Task: estimate the PBE result for monoclinic Nb$_{2}$TaSb$_{3}$ (Cm, no. 8).
Answer: average distance from the Sb site to its 6 nearest neighbors 2.814 Å

Q: What does PBE give for ZnGeSi₂P₄ (I4̄, No. 82)?
A: The heat of formation is -0.10 eV atom⁻¹.

Q: What does MACE-MPA-0 (machine-learned potential) give for PbIn9 (C2)?
A: The atomic volume is 27.9 A^3/atom.

Q: What does MACE-MPA-0+D3(BJ) (machine-learned potential) give for rhombohedral Al$_{4}$C$_{3}$ (R$\bar{3}$m, no. 166) (+1.5% (11$\bar{2}$0) biaxial strain)?
A: The atomic volume is 11.6 A^3/atom.
Experimentally, unstrained Al4C3 (R-3m) has a volume of 11.42 Å³/atom (diffraction).

Task: estimate the HSEsol result for rosiaite-type CaSb$_{2}$O$_{6}$ (+1.6% (10$\bar{1}$0) biaxial strain).
Answer: calculated energy band gap 4.40 eV
Experimentally, unstrained CaSb2O6 (layered structure, P-31m) has a band gap of 3.6 eV.

Task: estimate the LDA result for TaW3CN3 (P3m1) (remark: doubtful: it includes the strain energy of another functional's geometry).
Answer: heat of formation -0.65 eV atom⁻¹

Q: What does PBEsol give for monoclinic NiPtZr$_{2}$Si$_{2}$ (P2$_{1}$/m, no. 11)?
A: The average Zr-site bond length (first coordination sphere) is 2.944 Å.

Q: What does CHGNet 0.3.0 (machine-learned potential) give for Sc2O3 (R-3c) (-1% uniaxial strain along [0001])?
A: The strain energy E$_{s}$ is 0.600 meV/atom and the σ$_{uniaxial}$ (tensile > 0) is -1.646 GPa.

Q: What does PBE+D3(BJ) give for trigonal ordered InTe$_{0.125}$S$_{0.375}$Se$_{0.5}$ (P3m1, no. 156) (ε_[1$\bar{1}$00] = +1%, uniaxial)?
A: The atomic volume is 29.1 A^3/atom.

Task: estimate the PBE result for hexagonal ordered Ta$_{0.25}$Nb$_{0.75}$N (P$\bar{6}$m2, no. 187).
Answer: density of states within about 0.2 eV of the Fermi energy 0.198 states/eV per atom

Q: What does PET-OMat-S+D3(BJ) (machine-learned potential) give for Na3AlP2 (C2/c) (-3% biaxial strain in the (001) plane)?
A: The strain energy E$_{s}$ is 6.549 meV/atom and the avg. in-plane stress (+ = tension) is -1.761 GPa.

Q: What does PBE+D4 give for Hg2BiCl (R3m)?
A: The density of states within about 0.2 eV of the Fermi energy is 0.202 states/eV per atom.